We ran r2SCAN shifted to the HSE06 gap on Sn₆SiO₈ (space group F4̄3m) and found that its refractive index n (λ → ∞) is 2.23, its ion-clamped dielectric constant is 4.96, its n at 589 nm is 2.38, its direct absorption edge (α = 1 μm⁻¹) is 2.76 eV, its calculated optical absorption onset relative to E_g is 0.56 eV and its direct absorption edge (α = 10 μm⁻¹) is 3.66 eV.

We ran r2SCAN+U shifted to the HSE06 gap on Fe₂CrO₄ (chromium ferrite) (space group P4₁) and found that its refractive index n (λ → ∞) is 2.29, its ion-clamped dielectric constant is 5.22, its n at 589 nm is 2.45, its birefringence Δn at long wavelengths is 0.011, its double refraction for 589 nm light is 0.009 and its direct absorption edge (α = 1 μm⁻¹) is 2.84 eV.

We ran r2SCAN+rVV10 shifted to the HSE06 gap on H₂S (hydrogen sulfide) (space group I4₁/acd) and found that its refractive index n (λ → ∞) is 1.63, its ion-clamped dielectric constant is 2.66, its n at 589 nm is 1.66, its birefringence Δn at long wavelengths is 0.077, its double refraction for 589 nm light is 0.081 and its Abbe no. is 38. Measurements on H2S (Pbcm) find a refractive index of 1.633 (film, at 670 nm, 80 K, two-angle laser interferometry).

When Rb₄Dy₃ScSe₈ (space group R3̄m) is calculated with r2SCAN+rVV10 shifted to the HSE06 gap, the refractive index n (λ → ∞) is 2.30, the ion-clamped dielectric constant is 5.31, the n at 589 nm is 2.47, the birefringence Δn at long wavelengths is 0.119, the double refraction for 589 nm light is 0.173 and the direct absorption edge (α = 1 μm⁻¹) is 3.15 eV.

When BaAlIO₆ (space group P312) is calculated with r2SCAN shifted to the HSE06 gap, the refractive index n (λ → ∞) is 1.76, the ion-clamped dielectric constant is 3.11, the n at 589 nm is 1.79, the birefringence Δn at long wavelengths is 0.014, the double refraction for 589 nm light is 0.016 and the Abbe no. is 47.

When SrY2GeN4 (space group Cmcm) is calculated with r2SCAN shifted to the HSE06 gap, the refractive index n (λ → ∞) is 2.42, the ion-clamped dielectric constant is 5.87, the n at 589 nm is 2.57, the birefringence Δn at long wavelengths is 0.081, the double refraction for 589 nm light is 0.115 and the direct absorption edge (α = 1 μm⁻¹) is 2.60 eV.

When CaYGa3O7 (space group Cmm2) is calculated with r2SCAN shifted to the HSE06 gap, the refractive index n (λ → ∞) is 1.80, the ion-clamped dielectric constant is 3.23, the n at 589 nm is 1.83, the birefringence Δn at long wavelengths is 0.047, the double refraction for 589 nm light is 0.048 and the Abbe no. is 43.

We ran r2SCAN+rVV10 shifted to the HSE06 gap on FrCrP₂S₇ (space group C2) and found that its refractive index n (λ → ∞) is 2.23, its ion-clamped dielectric constant is 4.99, its n at 589 nm is 2.34, its birefringence Δn at long wavelengths is 0.180, its double refraction for 589 nm light is 0.230 and its Abbe no. is 14.

When Zn₂Ti₃O₈ (space group C2/m) is calculated with r2SCAN shifted to the HSE06 gap, the refractive index n (λ → ∞) is 2.18, the ion-clamped dielectric constant is 4.77, the n at 589 nm is 2.26, the birefringence Δn at long wavelengths is 0.199, the double refraction for 589 nm light is 0.223 and the Abbe no. is 22.

When UTiNb2O10 (space group Fddd) is calculated with r2SCAN shifted to the HSE06 gap, the refractive index n (λ → ∞) is 2.10, the ion-clamped dielectric constant is 4.42, the n at 589 nm is 2.16, the birefringence Δn at long wavelengths is 0.021, the double refraction for 589 nm light is 0.022 and the Abbe no. is 27.

When Ca₂CeHfP₄ (space group P2/m) is calculated with r2SCAN shifted to the HSE06 gap, the refractive index n (λ → ∞) is 4.02, the ion-clamped dielectric constant is 16.2, the n at 589 nm is 3.27, the birefringence Δn at long wavelengths is 0.561, the double refraction for 589 nm light is 0.306 and the direct absorption edge (α = 1 μm⁻¹) is 0.81 eV.

We ran r2SCAN+rVV10 shifted to the HSE06 gap on C₉H₇NS₂ (space group P2₁/c) and found that its refractive index n (λ → ∞) is 1.95, its ion-clamped dielectric constant is 3.80, its n at 589 nm is 2.04, its birefringence Δn at long wavelengths is 0.470, its double refraction for 589 nm light is 0.550 and its Abbe no. is 13.

We ran r2SCAN shifted to the HSE06 gap on SrCaB₅O₉Cl·H₂O (space group P1) and found that its refractive index n (λ → ∞) is 1.65, its ion-clamped dielectric constant is 2.71, its n at 589 nm is 1.66, its birefringence Δn at long wavelengths is 0.035, its double refraction for 589 nm light is 0.035 and its Abbe no. is 75.

We ran r2SCAN+rVV10 shifted to the HSE06 gap on GaICl (space group C2/m) and found that its refractive index n (λ → ∞) is 2.05, its ion-clamped dielectric constant is 4.22, its n at 589 nm is 2.15, its birefringence Δn at long wavelengths is 0.210, its double refraction for 589 nm light is 0.264 and its Abbe no. is 14.

We ran r2SCAN shifted to the HSE06 gap on TlNp(SO₄)₂ (space group C2/m) and found that its refractive index n (λ → ∞) is 1.68, its ion-clamped dielectric constant is 2.83, its n at 589 nm is 1.70, its birefringence Δn at long wavelengths is 0.050, its double refraction for 589 nm light is 0.053 and its Abbe no. is 55.

We ran r2SCAN+rVV10 shifted to the HSE06 gap on C₇H₆N₂S (space group P2₁/m) and found that its refractive index n (λ → ∞) is 1.92, its ion-clamped dielectric constant is 3.68, its n at 589 nm is 2.00, its birefringence Δn at long wavelengths is 0.672, its double refraction for 589 nm light is 0.797 and its Abbe no. is 15.

When RbCaInCl₄ (space group I4mm) is calculated with r2SCAN+rVV10 shifted to the HSE06 gap, the refractive index n (λ → ∞) is 1.75, the ion-clamped dielectric constant is 3.07, the n at 589 nm is 1.80, the birefringence Δn at long wavelengths is 0.032, the double refraction for 589 nm light is 0.030 and the Abbe no. is 23.

We ran r2SCAN+rVV10 shifted to the HSE06 gap on Tl₃Sr₂PaSe₆ (space group C2/m) and found that its refractive index n (λ → ∞) is 2.56, its ion-clamped dielectric constant is 6.56, its n at 589 nm is 2.78, its birefringence Δn at long wavelengths is 0.122, its double refraction for 589 nm light is 0.167 and its direct absorption edge (α = 1 μm⁻¹) is 2.78 eV.

When rhombohedral K₂Sn₂O₃ (space group R3̄m) is calculated with r2SCAN shifted to the HSE06 gap, the refractive index n (λ → ∞) is 2.13, the ion-clamped dielectric constant is 4.52, the n at 589 nm is 2.36, the birefringence Δn at long wavelengths is 0.181, the double refraction for 589 nm light is 0.334 and the direct absorption edge (α = 1 μm⁻¹) is 1.75 eV.

We ran r2SCAN shifted to the HSE06 gap on NiSi₆₄ (space group P4̄3m) and found that its refractive index n (λ → ∞) is 3.40, its ion-clamped dielectric constant is 11.6, its n at 589 nm is 3.87, its direct absorption edge (α = 1 μm⁻¹) is 1.77 eV, its calculated optical absorption onset relative to E_g is 0.78 eV and its direct absorption edge (α = 10 μm⁻¹) is 2.90 eV.

When Fr₂MoOF₅ (space group I4mm) is calculated with r2SCAN+U shifted to the HSE06 gap, the refractive index n (λ → ∞) is 1.60, the ion-clamped dielectric constant is 2.57, the n at 589 nm is 1.62, the birefringence Δn at long wavelengths is 0.126, the double refraction for 589 nm light is 0.141 and the Abbe no. is 44.

When Rb3ICl2 (space group P-3m1) is calculated with r2SCAN shifted to the HSE06 gap + SOC, the refractive index n (λ → ∞) is 1.62, the ion-clamped dielectric constant is 2.61, the n at 589 nm is 1.64, the birefringence Δn at long wavelengths is 0.007, the double refraction for 589 nm light is 0.008 and the Abbe no. is 35.

We ran r2SCAN shifted to the HSE06 gap on YAuO₃ (space group P2₁/m) and found that its refractive index n (λ → ∞) is 2.31, its ion-clamped dielectric constant is 5.34, its n at 589 nm is 2.41, its birefringence Δn at long wavelengths is 0.337, its double refraction for 589 nm light is 0.380 and its Abbe no. is 16.

When Ca₂PF (space group Pmmn) is calculated with r2SCAN shifted to the HSE06 gap, the refractive index n (λ → ∞) is 2.37, the ion-clamped dielectric constant is 5.63, the n at 589 nm is 2.66, the birefringence Δn at long wavelengths is 0.140, the double refraction for 589 nm light is 0.306 and the direct absorption edge (α = 1 μm⁻¹) is 1.91 eV.

We ran r2SCAN shifted to the HSE06 gap on BaLaAgO₃ (space group P2₁/m) and found that its refractive index n (λ → ∞) is 2.01, its ion-clamped dielectric constant is 4.03, its n at 589 nm is 2.07, its birefringence Δn at long wavelengths is 0.047, its double refraction for 589 nm light is 0.062 and its Abbe no. is 20.

We ran r2SCAN+rVV10 shifted to the HSE06 gap on C10H15NO2S (space group P21) and found that its refractive index n (λ → ∞) is 1.64, its ion-clamped dielectric constant is 2.69, its n at 589 nm is 1.66, its birefringence Δn at long wavelengths is 0.074, its double refraction for 589 nm light is 0.082 and its Abbe no. is 57.

When CsH₂I (space group Pmmn) is calculated with r2SCAN shifted to the HSE06 gap + SOC, the refractive index n (λ → ∞) is 1.69, the ion-clamped dielectric constant is 2.87, the n at 589 nm is 1.73, the birefringence Δn at long wavelengths is 0.049, the double refraction for 589 nm light is 0.054 and the Abbe no. is 28.

We ran r2SCAN shifted to the HSE06 gap + SOC on AuAsAt (space group P1̄) and found that its refractive index n (λ → ∞) is 3.73, its ion-clamped dielectric constant is 13.9, its n at 589 nm is 3.40, its birefringence Δn at long wavelengths is 0.935, its double refraction for 589 nm light is 1.036 and its direct absorption edge (α = 1 μm⁻¹) is 1.06 eV.

We ran r2SCAN+rVV10 shifted to the HSE06 gap on Cs₂ReBr₄Cl₂ (space group C2/m) and found that its refractive index n (λ → ∞) is 1.94, its ion-clamped dielectric constant is 3.77, its n at 589 nm is 2.02, its birefringence Δn at long wavelengths is 0.082, its double refraction for 589 nm light is 0.110 and its Abbe no. is 13.

When Sr4CrMoO8 (space group C2/m) is calculated with r2SCAN+U shifted to the HSE06 gap, the refractive index n (λ → ∞) is 2.19, the ion-clamped dielectric constant is 4.81, the n at 589 nm is 2.38, the birefringence Δn at long wavelengths is 0.182, the double refraction for 589 nm light is 0.453 and the direct absorption edge (α = 1 μm⁻¹) is 2.36 eV.

When CsNaMoBr₆ (space group P312) is calculated with r2SCAN+U+rVV10 shifted to the HSE06 gap, the refractive index n (λ → ∞) is 1.90, the ion-clamped dielectric constant is 3.61, the n at 589 nm is 2.04, the birefringence Δn at long wavelengths is 0.033, the double refraction for 589 nm light is 0.194 and the direct absorption edge (α = 1 μm⁻¹) is 1.46 eV.

When C12H9O3PSe (space group R3c) is calculated with r2SCAN+rVV10 shifted to the HSE06 gap, the refractive index n (λ → ∞) is 1.84, the ion-clamped dielectric constant is 3.39, the n at 589 nm is 1.90, the birefringence Δn at long wavelengths is 0.022, the double refraction for 589 nm light is 0.022 and the Abbe no. is 21.